Simulation summary

## Cs2CdPbBr3Cl3 (#166), (2,2) superlattice
PBE0@PBE results
calculated band gap: 3.6 eV

## Cd2AsI, sheet, bilayer, 0° twist, I atop As
revPBE+D3(BJ)+SOC results
remark: doubtful: the gap is so narrow that the bands may be crossed or inverted
calculated band gap: 0.1 eV

## ScSbSeTe2, sheet, parallel bilayer, Te-on-Te stacking
LDA results
calculated band gap: 0.0 eV

## SbNbC2, sheet, double layer, interlayer rotation 180°, Sb at the Nb top site
HSE03 results
calculated band gap: 0.0 eV

## WSeTe, sheet, bilayer, 0° twist, Se atop W
HSE06@PBE results
calculated band gap: 1.4 eV

## WMoSeSTe2 (#156), (1,1) superlattice
LDA results
calculated band gap: 0.4 eV

## CaCl2, sheet, bilayer, 0° twist, Cl atop Ca
r²SCAN+D3(BJ) results
calculated band gap: 6.1 eV

## GaSe, sheet, two layers, turned 180°, Se over a hollow
LDA (VWN) results
calculated band gap: 1.4 eV

## Pd2CoNiSi4 (P4mm), 1 + 1 superlattice
r2SCAN results
calculated band gap: 0.0 eV

## ordered SnS0.25Se0.75 (#6)
HSE06 results
calculated band gap: 1.1 eV
experiment: SnS0.25Se0.75 (alloy, Pnma): band gap 0.94 eV (300 K)

## Ta3AsP2 (Imm2)
PBEsol results
calculated band gap: 0.0 eV

## Zn2Cd2S2TeSe (#113), (2,2) superlattice
HSE06@PBE results
calculated band gap: 1.7 eV

## WSeS (#187), (4,4) superlattice
HSE06@PBE results
calculated band gap: 1.0 eV
experiment: WSeS (P3m1): optical gap 1.9 eV (film, 1 layer, 0 K, photoluminescence)

## SnSiO4 (F-43m)
HSE06@PBE results
calculated band gap: 4.9 eV

## Ge4SSe2Te (Pm)
GW (G₀W₀@PBE) results
calculated band gap: 0.9 eV

## GaAlO3 (#8)
PBEsol results
calculated band gap: 3.2 eV
experiment: GaAlO3 (alloy, R-3c): band gap 6.45 eV (film, XPS energy-loss onset)

## AgTaO3 (#221)
PBEsol results
calculated band gap: 1.6 eV

## BaSrPt2As2 (#187), (2,2) superlattice
PBE results
calculated band gap: 0.0 eV

## GeBrI, sheet, bilayer, 180° twist, I on top of I
PBE results
calculated band gap: 1.9 eV

## MoWS3Se (#156), (1,1) superlattice
GFN1-xTB (tight binding) results
remark: doubtful: it relaxed to a cell whose proportions differ from the given one's by over 8%
calculated band gap: 0.7 eV

## Hf2Zn (#139)
r2SCAN results
calculated band gap: 0.0 eV

## AlSbO4 (P63mc)
PBE results
calculated band gap: 2.5 eV

## HfSeS (#156), (3,3) superlattice
HSE06@PBE results
calculated band gap: 1.0 eV

## La2PbSn5 (#47)
PBEsol results
calculated band gap: 0.0 eV